Simulation summary

| formula | symmetry | case | theory | remark | result | lab value |
|---|---|---|---|---|---|---|
| HfSnGeSiSe8 | P2, monoclinic | - | PBEsol | - | mean radius of the first coordination shell around the selenium site 2.376 Å | - |
| Cd2HgS2Se | P3m1, trigonal | (0001) biaxial strain, ε = +0.8% | PBE | - | lowest optical phonon frequency at Γ (imaginary shown as negative) 26.27 cm-1 | - |
| HfZr2TiSi4 | Pm, monoclinic | - | LAK | - | calculated band gap 0.0 eV | - |
| B1 sodium iodide | - | - | LDA | - | calculated band gap 3.5 eV | band gap = 5.89 eV |
| Au9HgSn2 | C2, monoclinic | - | PBEsol | - | electronic density of states near the Fermi level (within about 0.4 eV) 0.290 states/eV per atom | - |
| RuNiSi2 | P21, monoclinic | (100) biaxial strain, ε = +1.6% | HSE03 | doubtful: the gap is so narrow that the bands may be crossed or inverted | calculated smallest valence-to-conduction band gap at the same k-point 0.351 eV | - |
| SiCO4 | Cmmm, orthorhombic | - | PBE+D3(BJ) | without LO-TO splitting | top zone-centre optical mode 995 cm-1 | - |
| gallium(III) phosphide | P63mc, hexagonal | in the GaAs lattice | PBE | - | calculated band gap 0.6 eV | GaP (P63mc): band gap = 2.19 eV (nanostructure, film, 10 K, photoluminescence excitation) |
| AlB2-type holmium diboride | - | (0001) biaxial strain, ε = -2% | r2SCAN | - | Fermi velocity averaged over the Fermi surface 5.646 10⁵ m/s; largest local magnetic moment (spin contribution) 3.963 μB; strain energy per atom 12.48 meV atom⁻¹; average in-plane stress (σxx + σyy)/2 (tensile > 0) -8.487 GPa | - |
| Sc4Ir2InAl | Pmmm | - | PBE | - | electronic density of states near the Fermi level (within about 0.2 eV) 0.556 states/eV per atom | - |
| heazlewoodite (nickel subsulphide) | - | - | PBEsol | - | electronic density of states near the Fermi level (within about 0.2 eV) 0.417 states/eV per atom | - |
| Sn2ScTaO6 | P4/mmm | - | SevenNet-l3i5 (machine-learned potential) | without LO-TO splitting | top zone-centre optical mode 740 cm-1 | - |
| Na4BN2Cl | P4/mmm, tetragonal | in the Cu4BN2Cl lattice | PBEsol | without LO-TO splitting | top zone-centre optical mode 1668 cm-1 | - |
| L12 Pt3In | Pm-3m | - | r2SCAN | doubtful | electronic density of states near the Fermi level (within about 0.2 eV) 0.730 states/eV per atom | - |
| niobium monophosphide | P-6m2, hexagonal | - | PBE | - | V/N 16 Å^3/atom | - |
| HfZrN2 | P3m1, trigonal | - | optB86b-vdW | doubtful: it includes the strain energy of another functional's geometry | ΔEf -2.0 eV atom⁻¹ | - |